First-principles data

## Sr6S5Se in C2/m
DSH results
computed lowest direct bandgap: 4.675 eV

## ordered GaP₀.₆Sb₀.₄ in R3m, #160, uniaxial strain ∥ [112̄0]: +0.8%
HISS results
computed lowest direct bandgap: 0.729 eV
E_strain: 0.757 meV per atom
σ_uniaxial (tensile > 0): 1.237 GPa

## Mg₂GeO₄ in Fd3̄m, #227, uniaxial strain ∥ [001]: +3.6%
PBEsol results
computed lowest direct bandgap: 3.092 eV
experiment: Mg2GeO4 (spinel, Fd-3m): optical gap = 5.1 eV (film, spectroscopic ellipsometry)

## HfS2 in Fd-3m
HSE06 results
computed lowest direct bandgap: 1.402 eV

## ordered In₀.₅Al₀.₅P in P4̄m2, #115, biaxially strained by +3% in the (100) plane
QSGW results
computed lowest direct bandgap: 2.052 eV
experiment: In0.5Al0.5P (zincblende random alloy, F-43m): smallest direct gap = 2.6 eV (film, low-temperature optical absorption)

## HgIn₄Sb₄S in R3m, #160
HSE12 results
computed lowest direct bandgap: 0.367 eV

## Mg₃SSe₂ in Immm, #71, at 5 GPa
MVS results
computed lowest direct bandgap: 3.280 eV

## PdSe₂Br₆ in P1̄, #2, at 4 GPa
TASK results
computed lowest direct bandgap: 1.310 eV

## BaAgAuF6 in C2, +6.75% shear strain between [001] and [010]
r²SCAN+D3(BJ)-ATM results
computed lowest direct bandgap: 0.849 eV

## LiSc₂TaO₆ in R3, #146
QSGW results
computed lowest direct bandgap: 7.726 eV

## CaWO4 in P2/c
LDA results
computed lowest direct bandgap: 3.383 eV

## ordered Hg₀.₂₅Zn₀.₇₅Se₀.₂₅Te₀.₇₅ in R3m, #160, at 2 GPa
evGW0@r²SCAN results
computed lowest direct bandgap: 0.880 eV